- chalcopyrite MgSnAs2 (I-42d): r2SCAN E_f -0.4 eV/atom
- InB3Sb2As2 (Amm2, no. 38): AM05 density of states within about 0.2 eV of the Fermi energy 0.184 states/eV per atom
- Mo2TiTe6 (R-3, no. 148): LDA mean atomic volume 25 Å³/atom
- Pb6SiO8 (F-43m, no. 216): HSE06 absorption edge at α = 10 μm⁻¹ 4.096 eV, reflectance at 589 nm 13.20 %, real part of the complex refractive index at 589 nm 2.141, 589 nm extinction coefficient 0.000, real part of the complex refractive index at 193 nm 1.856, 193 nm extinction coefficient 1.311
- Ti2PtN (R-3m, no. 166), on the lattice of Ti2RhN: LDA calculated energy gap 0.0 eV
- AgGaSiSe4 (I-4, no. 82): r2SCAN (remark: without LO-TO splitting) highest Γ-point phonon frequency 420 cm-1
- HfRe (Pm-3m, no. 221): PBEsol ΘD (elastic) 286.6 K
- ordered BaSe0.75Te0.25 (I4/mmm, no. 139), +0.5% uniaxial strain along [110]: r2SCAN mean atomic volume 39 Å³/atom
- ordered Sn0.25Ge0.75Se0.5Te0.5 (Cm, no. 8): r2SCAN calculated Eg^dir 0.684 eV
- Ga3PAsSb (Imm2, no. 44): r2SCAN E_f -0.4 eV/atom
- YHfB4 (P6/mmm, no. 191), 1 + 1 superlattice: PBEsol E_f -0.9 eV/atom
- half-Heusler TaFeSb (F-43m): PET-OMat-S (machine-learned potential) min. optical phonon freq. at Γ (imag. as negative) 173.1 cm-1, Tr(κL)/3 at 300 K 23.35 W m⁻¹ K⁻¹, orientation-averaged phonon thermal conductivity at 300 K for isotopically pure material 23.52 W m⁻¹ K⁻¹ [expt.: thermal conductivity = 8.8 W/(m K) (polycrystal, 295 K, laser flash)]
- Si3Se4 (Pbam), +1.6% uniaxial strain along [010], other dimensions held: HSE06 calculated energy gap 0.0 eV
- ordered Al0.75Ga0.25P0.5As0.5 (Amm2, no. 38), -1.6% uniaxial strain along [100]: r2SCAN+D3(BJ) static dielectric constant ε0 10
- ZrMoSi2 (P21/m, no. 11): PET-OMat-S (machine-learned potential) (remark: doubtful: it relaxed to a cell whose proportions differ from the given one's by over 8%) min. optical phonon freq. at Γ (imag. as negative) 143.3 cm-1
- WNb2Rh3 (P4/mmm, no. 123): PBEsol C33 440.8 GPa, C44 135.3 GPa, Poisson's ratio (Voigt–Reuss–Hill average) 0.326, longitudinal sound velocity vl (polycrystalline) 5.696 km s⁻¹, transverse acoustic velocity vT in polycrystalline form 2.897 km s⁻¹, ΘD (elastic) 391.7 K